compound; space group; case; method; remark; result; measured
monoclinic ordered Hf0.125Ti0.875Si; Pm; -4.5% biaxial strain in the (001) plane; PBEsol; -; "density of states within about 0.4 eV of the Fermi level 0.417 states/eV per atom; energy relative to the unstrained cell 59.59 meV/atom; mean in-plane stress, positive in tension -13.97 GPa"; -
PdTiMoSe6; -; two-dimensional structure, +2.4% biaxial strain in its plane; SevenNet-l3i5 (machine-learned potential); -; "energy relative to the unstrained cell 6.655 meV/atom; mean in-plane stress, positive in tension 1.283 N/m"; -
chalcopyrite ZnSiAs2; I-42d; -; PET-OMAD-S (machine-learned potential); -; bulk modulus 71 GPa; -
KLaHf2O6; Amm2; -; SCAN; doubtful: it includes the strain energy of another functional's geometry; formation energy -3.66 eV/atom; -
cubic Pb2YNbO6; Fm-3m; -; PBE; -; electron effective mass 0.28 m_e; -
monoclinic Fe3CoNi2; C2/m; +3% biaxial strain in the (001) plane; EAM (force field); -; volume 11.2 Å³/atom; -
GaAlNP; P3m1; +2.4% uniaxial strain along [11-20], other dimensions held; PBEsol; without LO-TO splitting; highest zone-center phonon 655 cm-1; -
W2S3Se; -; sheet, +1% uniaxial strain along a shortest lattice vector; MACE-MPA-0 (machine-learned potential); -; "energy relative to the unstrained cell 1.160 meV/atom; uniaxial stress, positive in tension 1.239 N/m"; -
Hg3Bi2S2Cl8; C2/m; -1% biaxial strain in the (001) plane; GLLB-SC; -; computed smallest direct gap 4.999 eV; unstrained Hg3Bi2S2Cl8 (C2/m): band gap = 3.26 eV (optical measurement)
orthorhombic Ba2SrHf3O9; Cmmm; -; PBEsol; -; formation energy -3.39 eV/atom; -
rhombohedral GeBi2Te4; R-3m; -3% biaxial strain in the (0001) plane; optB88-vdW; -; lowest optical phonon at the zone centre (negative if imaginary) 30.15 cm⁻¹; -
monoclinic Mg2Zn5O7; Cm; +2.4% biaxial strain in the (001) plane; SevenNet-0 (machine-learned potential); -; "energy relative to the unstrained cell 9.441 meV/atom; mean in-plane stress, positive in tension 5.051 GPa"; -